Computed values

| formula | symmetry | case | method | remark | result | experiment |
|---|---|---|---|---|---|---|
| B2NP | - | nanosheet | DFT-PBEsol | - | valence band maximum below the vacuum level 5.52 eV | - |
| UBC | Cmcm | +2.4% biaxial strain in the (001) plane | DFT-HSE06 | - | density of states within about 0.2 eV of the Fermi energy 0.568 states/eV per atom; strain energy 21.40 meV/atom; average in-plane normal stress (+ tensile, − compressive) 12.26 GPa | - |
| SbOCl | P4/nmm, #129 | - | HSE06+D3 | - | calculated lowest direct band-gap energy E_dir 3.836 eV; median energy of optical excitations 6.879 eV | - |
| In3Cu8Ag | R3m, #160 | - | PET-OMat-S (machine-learned potential) | - | lowest ω_opt(Γ) (< 0 if imaginary) 62.21 cm-1 | - |
| Ir3FeHf2 | Cmmm, #65 | +1.5% strain applied along the [001] axis | DFT (LDA) | - | net spin moment 0.27 μ_B/atom | - |
| Ga2MnBa2O6 | R-3m, #166 | - | OFR2 | doubtful: it includes the strain energy of another functional's geometry | ΔHf -2.13 eV per atom | - |
| InTaNi2 | P4/mmm | - | PET-OMat-S (machine-learned potential) | - | lowest ω_opt(Γ) (< 0 if imaginary) 83.99 cm-1 | - |
| ZnLiAg8La10 | I4/mmm, #139 | - | DFT-HSE06 | - | calculated bandgap energy 0.00 eV | - |
| NiAu2CuSn4 | C2/m | - | DFT-HSE06 | - | ΔHf -0.17 eV per atom | - |
| Ag3Ca4Ge | R-3m, #166 | -1.6% strain applied along the [11-20] axis | DFT-r2SCAN | - | unit cell dimension c 25.73 Å; mass per unit volume 4.727 g cm⁻³; average nearest-neighbor distance ⟨dNN⟩ 3.102 Å; min. Ge–1NN distance 3.114 Å; longest Ge bond length in the first coordination shell 3.155 Å; average lateral strain 0.439 % | - |
| CuCoRhTa | F-43m, #216 | - | PBEsol+DMFT | - | largest screened d-shell local moment in the paramagnetic phase 0.097 Bohr magnetons; largest equal-time local magnetic moment of any d shell 1.444 Bohr magnetons; quasiparticle mass enhancement 1.217 | - |
| SnRb2Cl4I2 | I4/mmm, #139 | - | DFT-r2SCAN | - | ΔHf -1.53 eV per atom | - |
| Sb2S3 | - | nanosheet, uniaxial ε = +0.8% along the shortest lattice translation | PBEsol+D3 | - | valence band maximum below the vacuum level 5.54 eV | - |
| CuPtZr4 | I422, #97 | (100)-plane biaxial strain: +2% | MACE-MPA-0 (machine-learned potential) | - | atomic volume 20.3 Å³/atom | - |
| TlH2N | P21/m | +1.5% biaxial strain in the (001) plane, other dimensions held | r2SCAN+rVV10 | - | average nearest-neighbor distance ⟨dNN⟩ 1.379 Å; min. N–1NN distance 1.025 Å; longest N bond length in the first coordination shell 1.025 Å | - |
| InScSr2Te4 | P2/m, #10 | - | PET-OMat-S (machine-learned potential) | - | bulk modulus 32 GPa | - |
| Mn2GeCl6 | P-31m | - | DFT (LDA) | without LO-TO splitting | highest Γ-point phonon frequency 247 cm-1 | - |
| C6F6 | P21/c, #14 | - | rev-vdW-DF2 | doubtful: the pseudopotential, basis or grid may have caused an error | me* 1.12 m₀ | - |
| NbNi3 | P63/mmc | - | DFT-PBEsol | - | atomic volume 11.9 Å³/atom | NbNi3 (Pmmn): volume = 12.44 Å³/atom (diffraction) |
| Cs2SnBrCl3I2 | Cm | - | DFT-HSE06 | - | E − E(Fmm2 ordering) 1.694 meV/atom | - |
| Cu2PtSc | P4/mmm, #123 | - | DFT-HSE06 | - | ΔHf -0.55 eV per atom | - |
| Pt3Ir | Pm-3m, #221 | - | DFT-r2SCAN | - | atomic volume 15.1 Å³/atom | - |
| V3B4 | Immm, #71 | - | DFT-PBEsol | - | density of states within about 0.2 eV of the Fermi energy 0.403 states/eV per atom | - |
| Nb2ZrSi2C5 | P3m1, #156 | P3m1-ordered, unlike-pair fraction 10% | DFT-r2SCAN | - | atomic volume 13.1 Å³/atom | - |
| Y4SnS7 | P-3m1, #164 | at 1 GPa | DFT-HSE06 | - | calculated bandgap energy 2.03 eV | - |
| scheelite-type CaMoO4 | I41/a | +1.6% biaxial strain in the (100) plane, other dimensions held | BEEF-vdW | - | hole effective mass mh* harmonically averaged over directions 2.534 m₀; strain energy 2.709 meV/atom; average in-plane normal stress (+ tensile, − compressive) 2.299 GPa | - |
| Ir4ZnGa3 | R-3m | - | DFT-HSE06 | - | calculated bandgap energy 0.00 eV | - |
| Cu2CeSi2 | I4/mmm, #139 | - | MS1 | - | calculated bandgap energy 0.00 eV | band gap = 0 eV (a metal, no gap) |
| Al3GaAsSb3 | P3m1, #156 | - | DFT-PBEsol | - | ΔHf -0.13 eV per atom | - |
| InRh2Ti2 | P4/mbm, #127 | - | DFT-PBEsol | - | density of states within about 0.2 eV of the Fermi energy 0.750 states/eV per atom | - |
| InGeP | P3m1 | -1.5% biaxial strain in the (0001) plane | DFT-HSE06 | - | lattice parameter a 4.050 Å; unit cell dimension c 10.23 Å; mass per unit volume 4.994 g cm⁻³; average nearest-neighbor distance ⟨dNN⟩ 2.456 Å; min. In–1NN distance 2.519 Å; longest In bond length in the first coordination shell 2.653 Å | - |
| HfTaV2O6 | R3 | at 20 GPa | v2-sregTM | - | density of states within about 0.2 eV of the Fermi energy 0.345 states/eV per atom; spin polarisation near the Fermi level 55.33 %; highest spin magnetic moment among all atomic sites 2.125 Bohr magnetons | - |